Calculated properties

With r2SCAN, we obtain for x-Ca2SiO4 a mean on-site interatomic force constant (IFC) for Ca of 147 N/m, a mean on-site interatomic force constant (IFC) for Si of 743 N/m and a mean on-site interatomic force constant (IFC) for O of 266 N/m.

With r2SCAN, we obtain for Mg(HSeO3)2 (P21/c, No. 14) a frequency of the strongest Raman-active phonon of 871 1/cm, an integrated intensity of the strongest Raman line as a percentage of the total of 20, a Raman scattering efficiency S of the strongest mode of 190 ×10⁻⁹ per cm per sr, a total Raman scattering efficiency S of 970 ×10⁻⁹ per cm per sr and a Tr(ε∞)/3 of 2.92.

Calculations on Sr2AuP (P21/m, No. 11) with r2SCAN+rVV10 yield a first moment of the normalized strontium partial phonon density of states of 113 1/cm, a first moment of the normalized gold partial phonon density of states of 62 1/cm and a first moment of the normalized phosphorus partial phonon density of states of 181 1/cm.

Calculations on MgZn2-type ThTc2 with r2SCAN yield a Drude plasma frequency of 3.8 eV, a Fermi-surface rms of the electron group velocity of 0.38 ×10⁶ m/s, a N(EF) for both spins of 0.70 per eV per atom, an electron–phonon coupling constant λ of 0.73, a λtr of 0.75 and a phonon energy at 50% of the integrated transport EPC strength λtr of 9.2 meV.

Calculations on SrCo2(PO4)2 (P-1, No. 2) with r2SCAN+U yield a slope of ω(P) for the highest-energy phonon of 2.5 cm-1/GPa, a −∂ln ν/∂ln V for the topmost phonon mode of 0.13, a minimum of −∂ln ωi/∂ln V over modes with ωi ≥ 50 cm-1 of -0.6 and an incompressibility of 63 GPa.

With r2SCAN, we obtain for CaBiO3 (R3) (at 600 K) a lattice component of thermal conductivity (κl) of 2.1 W/m-K, a κ_lat without phonon-isotope scattering of 2.1 W/m-K, a polycrystalline lattice thermal conductivity (100 nm grain size) of 1.7 W/m-K, a phonon thermal diffusivity of 0.79 mm²/s, a volumetric heat capacity at constant volume of 2.65 MJ/(m³ K) and an anharmonic linewidth/frequency (heat-capacity-weighted, %) of 6.5.

Calculations on BaSm2PdO5 (P4/mbm, No. 127) with r2SCAN yield a volume per atom of 14.6 Å^3/atom. In experiments on it, the volume is 14.52 Å³/atom (diffraction).

Calculations on Cs2LiY(BH4)6 (Fm-3, No. 202) with r2SCAN yield a first moment of the normalized cesium partial phonon density of states of 42 1/cm, a first moment of the normalized lithium partial phonon density of states of 130 1/cm, a first moment of the normalized yttrium partial phonon density of states of 148 1/cm, a first moment of the normalized boron partial phonon density of states of 571 1/cm and a first moment of the normalized hydrogen partial phonon density of states of 1320 1/cm.